Computed values

## WIr2Cu [P4/mmm]
PET-MAD-S 1.6 (machine-learned potential) results
remark: without LO-TO splitting
top zone-centre optical mode: 223 cm^-1

## tiemannite (mercury(II) selenide), P = 6 GPa
AM05 results
calculated E$_g$: 0.0 eV
lab value: HgSe (F-43m) at ambient pressure: band gap 0.0 eV (zero-gap material)

## hexagonal yttrium sesquioxide [P-3m1, no. 164]
DFT-PBE results
V/N: 14 Å³ per atom
lab value: Y2O3 (Ia-3): volume 14.91 Å³/atom (diffraction)

## Cu$_2$MgGe [Fm-3m, no. 225]
AM05 results
formation energy: 0.0 eV/atom

## Cs$_2$HF [P4/mmm, no. 123]
DFT (LDA) results
compression modulus: 22 GPa

## Pb$_3$MgSe$_4$ [Pm-3m, no. 221]
DFT-PBEsol results
formation energy: -0.6 eV/atom

## wurtzite AlN [P63mc], +1% biaxial strain in the (0001) plane, other dimensions held
DFT-PBEsol results
strain energy: 3.232 meV/atom
mean in-plane stress (negative in compression): 4.953 GPa

## Cs$_2$GeCl$_6$ (caesium hexachlorogermanate) [Fm-3m, no. 225]
DFT-HSE06 results
calculated E$_g$: 3.6 eV